Q: What does SCAN give for the fluorite-type strontium chloride(110) surface (thickness t = 12.2 Å)?
A: The ionization potential is 6.44 eV.

Q: What does DFT (PBE) give for Si₃GeN₄O₂ [No. 1]?
A: The ρ is 3.198 g/cm3, the ⟨dNN⟩ is 1.693 Å, the lattice parameter a is 5.296 Å, the cell length b is 5.318 Å, the c-axis length is 5.614 Å and the average distance from Ge to its 4 nearest neighbors is 1.818 Å.

Task: estimate the DFT (PBE) result for the ordered Hf₀.₅Zr₀.₅Si(010) surface [No. 26] (thickness t = 5.3 Å).
Answer: surface energy per unit area 2.25 J m⁻²

Experiment gives SiO2 (phase not stated) a mean surface energy of 0.287 J/m² (surface free energy in vacuo).
Q: What does DFT (PBEsol) give for the (001) surface of low cristobalite (silicon dioxide) (thickness t = 8.8 Å)?
A: The surface energy per unit area is 2.05 J m⁻².

Task: estimate the DFT (PBEsol) result for the HfNiSi₂(100) surface [No. 31] (thickness t = 5.7 Å).
Answer: mean density of states in a window of roughly ±0.2 eV centred on EF 0.602 states/eV per atom

Q: What does revPBE+D3(BJ) give for a sheet of BiSbTe2Se?
A: The conduction band minimum below the vacuum level is 4.50 eV.

Q: What does rev-vdW-DF2 give for the (100) surface of LaRhSi3 [I4mm] (8.5 Å film) (remark: doubtful: the k-mesh, or the interpolation on it, may be too coarse)?
A: The mean density of states in a window of roughly ±0.2 eV centred on EF is 0.452 states/eV per atom.

Q: What does DFT (PBEsol) give for Na₂CuTiS₄ [No. 187]?
A: The lattice parameter a is 8.000 Å and the c-axis length is 11.74 Å.

Q: What does PBE+D3(BJ) give for the LaAgZnAs₂(112̄0) surface [No. 156] (thickness t = 4.3 Å) (remark: doubtful: it includes the strain energy of another functional's geometry)?
A: The surface energy per unit area is 0.92 J m⁻².

In the lab, the (110) surface of GaP (F-43m) shows an electron affinity of 3.45 eV (single crystal, (110) face, cleaved surface, approximate preliminary value, photoemission).
Q: What does DFT (PBEsol) give for the zinc-blende gallium(III) phosphide(110) surface [No. 216] (thickness t = 17.3 Å)?
A: The conduction band minimum below the vacuum level is 4.34 eV.

Task: estimate the r2SCAN+rVV10 result for a neutral O interstitial in HfTiTe4 [P-3m1] (24-atom cell).
Answer: mean density of states in a window of roughly ±0.4 eV centred on EF 0.309 states/eV per atom

As measured, Sb2Te3 (R-3m) has a bulk modulus of 44.8 GPa (single crystal).
Q: What does PET-OMAD-S+D3(BJ) (machine-learned potential) give for antimony(III) telluride [No. 62]?
A: The bulk elastic modulus is 37 GPa.

Q: What does r2SCAN meta-GGA give for GaBAs2 [R3m]?
A: The lattice parameter a is 3.695 Å and the c-axis length is 18.39 Å.

Q: What does HSE06@PBE give for the (110) surface of anatase-type ZrO2 [I41/amd] (7.1 Å film)?
A: The ionization potential is 7.12 eV.

In experiments on HfB2 (P6/mmm), the work function is 3.6 eV (298 K).
Q: What does DFT (PBEsol) give for the AlB2-type hafnium diboride(112̄0) surface (thickness t = 9.4 Å)?
A: The workfunction is 4.35 eV.

Q: What does HSE06@PBE give for the InAl₂P₃(010) surface [No. 44] (thickness t = 12.0 Å)?
A: The ionization potential is 5.97 eV.

In the lab, undoped LiBr (Fm-3m) shows a band gap of 7.9 eV.
Task: estimate the optB88-vdW result for neutral V_{Br} in wurtzite lithium bromide (36-atom simulation cell).
Answer: theoretical largest gap near EF 3.258 eV and theoretical highest occupied to lowest unoccupied eigenvalue gap 0.948 eV

Q: What does DFT-LDA give for a sheet of NbSe2 [P63/mmc] (3 layers)?
A: The mean density of states in a window of roughly ±0.2 eV centred on EF is 0.626 states/eV per atom.

Experiment gives Ga (Cmce) a work function of 4.2 eV.
Task: estimate the DFT (PBEsol) result for the (100) surface of Ga [Cmce] (4.5 Å film).
Answer: workfunction 4.36 eV

Q: What does DFT (PBE) give for Ta substituting for Nb in HfNbS4 [P-3m1] (1 in 4)?
A: The mean density of states in a window of roughly ±0.4 eV centred on EF is 0.336 states/eV per atom.

Task: estimate the HSE03 result for a 2D form of Cr₃CoS₄Br₄.
Answer: conduction band minimum below the vacuum level 5.61 eV

In experiments on RbCl (Fm-3m), the band gap is 8.2 eV (NaCl type).
Task: estimate the PBE+D3 result for rock-salt RbCl [Fm-3m].
Answer: theoretical bandgap energy 5.06 eV

Task: estimate the SevenNet-l3i5 (machine-learned potential) result for Cu substituting for Mg (site 3 of 3) in MgZnO2 [Pm] (1 in 6).
Answer: energy of substitution 4.86 eV

Q: What does DFT (PBEsol) give for neutral Tlᵢ in TlInTe₅ [No. 82] (28-atom simulation cell)?
A: The theoretical highest occupied to lowest unoccupied eigenvalue gap is 0.000 eV.

Task: estimate the DFT (PBE) result for the In₂NP(112̄0) surface [No. 156] (thickness t = 3.9 Å).
Answer: ionization potential 5.34 eV

In experiments on Al2O3 (R-3c), the mean surface energy is 1 J/m² (from equilibrium with liquid nickel, sessile drop).
Q: What does rigid-ion Morse (force field) give for the α-aluminum oxide(0001) surface (thickness t = 8.7 Å)?
A: The surface energy per unit area is 2.74 J m⁻².

Q: What does DFT (PBE) give for the niobium phosphide(110) surface [No. 109] (thickness t = 5.9 Å)?
A: The workfunction is 3.83 eV.

In the lab, bulk GaSe (P63/mmc) shows a smallest direct gap of 1.97 eV (powder, diffuse reflectance).
Q: What does PBE+D3(BJ) give for a sheet of beta-GaSe [P63/mmc] (1 layer)?
A: The theoretical lowest direct bandgap is 2.152 eV.

Q: What does DFT (PBEsol) give for the (110) surface of LiMg2Pt [Fm-3m] (6.8 Å film)?
A: The ⟨dNN⟩ is 2.689 Å, the geometric slab thickness excluding atomic radii is 4.698 Å and the shortest interatomic contact is 2.622 Å.

Task: estimate the DFT (PBEsol) result for the ordered Si₀.₅Ge₀.₅(112̄0) surface [No. 166] (film thickness: 7.9 Å, termination: H).
Answer: ionization potential 4.60 eV

Q: What does DFT (PBE) give for Sb_{Te} in a sheet of MoSTe (doped with 8.33% antimony)?
A: The height difference Δz between the highest and lowest atoms is 3.420 Å, the ⟨dNN⟩ (dopant site, 3-fold coordination) is 2.789 Å and the relative variation of the area per atom is 0.595 %.

Q: What does r2SCAN+D3(BJ) give for ordered W₀.₅Mo₀.₅Se₂ [No. 51]?
A: The lattice parameter a is 13.04 Å, the cell length b is 3.302 Å, the c-axis length is 5.719 Å, the ρ is 8.036 g/cm3, the ⟨dNN⟩ is 2.526 Å and the average distance from Mo to its 6 nearest neighbors is 2.529 Å.